DFT results

- HfZr$_{2}$Ta$_{5}$Si$_{4}$ (space group Cmm2): MACE-MPA-0 (machine-learned potential) bulk modulus K 185 GPa
- fcc Ru: PBE bulk modulus K 308 GPa; vs experiment: Ru (hexagonal, P63/mmc): bulk modulus 321 GPa
- MgAl$_{2}$S$_{2}$Se$_{2}$ (space group C2): PET-OMat-S (machine-learned potential) bulk modulus K 36 GPa
- wurtzite InAs (space group P63mc): r²SCAN+SOC bulk modulus K 57 GPa; vs experiment: InAs (F-43m): bulk modulus 58 GPa
- bcc Ta: PBE bulk modulus K 197 GPa; vs experiment: bulk modulus 196 GPa (298 K)
- TiCo (space group Pm-3m): PBEsol bulk modulus K 180 GPa; vs experiment: bulk modulus 154 GPa
- beta-Sn$_{3}$N$_{4}$: PBEsol bulk modulus K 115 GPa; vs experiment: Sn3N4 (Fd-3m): bulk modulus 158 GPa (powder, high-pressure X-ray diffraction in argon)
- rock-salt PbSe (space group Fm-3m): rev-vdW-DF2 bulk modulus K 50 GPa; vs experiment: bulk modulus 54.1 GPa
- NaLiCl2 (space group P4/mmm): TPSS bulk modulus K 27 GPa
- ZrZn$_{3}$ (space group Pm$\bar{3}$m), on the lattice of TiZn3: SevenNet-0 (machine-learned potential) bulk modulus K 137 GPa
- Nb$_{2}$TiC$_{3}$ (space group P$\bar{3}$m1): PET-MAD-S 1.6 (machine-learned potential) bulk modulus K 240 GPa
- rock-salt MoC: PBE bulk modulus K 335 GPa